We ran PBEsol on the (10-11) surface plane of Ti4In3 (P6_3/m) (t_film = 7.8 Å) and found that its density of states within about 0.2 eV of the Fermi level is 1.225 states/eV per atom. When the (11-20) surface of Mg4RhAu2Ag (R-3m) (4.5 Å film) is calculated with PBEsol, the surface energy is 1.1 J/m2. We ran HSE06 on BaSr3Ca4Sn4 (Pm) and found that its calculated band gap is 0.7 eV. When As_Bi (6-fold site) in Bi3SbO7 (P-1) (substituted fraction x = 1/12) is calculated with HSE12s, the calculated widest gap near the Fermi level is 3.790 eV and the calculated gap between filled and empty levels is 3.790 eV. In the lab, undoped Bi3SbO7 (P-1) shows a band gap of 2.71 eV (powder, UV-vis diffuse reflectance). When Sc2AlIn3Te8 (C2/m) is calculated with PBEsol, the density of states within about 0.4 eV of the Fermi level is 0.392 states/eV per atom and the energy of mixing from ScIn2Te4 and ScAl2Te4 in the Imma structure is -5.906 meV/atom. When the (010) surface of Pd3NiZn2 (Cmmm) (19.0 Å film) is calculated with PBEsol, the work function is 4.9 eV. When a (110)-oriented slab of MgC2 (magnesium acetylide) (~14 Å thick, outermost C replaced by Si) is calculated with PBEsol, the ionization potential is 5.4 eV. We ran HSE06 on MgLa2GeO6 (R-3) and found that its calculated widest gap near the Fermi level is 6.106 eV and its calculated gap between filled and empty levels is 6.106 eV. We ran HSE06 on CuZn2AlSe4 (Pm) and found that its volume is 23 Å³/atom. We ran HSE12s on the (100) surface plane of Rb2CaSn2Se4 (C2/m) (t_film = 7.7 Å) and found that its calculated smallest direct gap is 2.049 eV. When Vac_Hf^0 (site 1 of 3) in Hf6NbC7 (R-3m) (calculated in a cell of 42 atoms) is calculated with r2SCAN, the density of states within about 0.4 eV of the Fermi level is 0.188 states/eV per atom. When ScCu4Sn (F-43m) is calculated with GAM, the density of states within about 0.4 eV of the Fermi level is 0.559 states/eV per atom.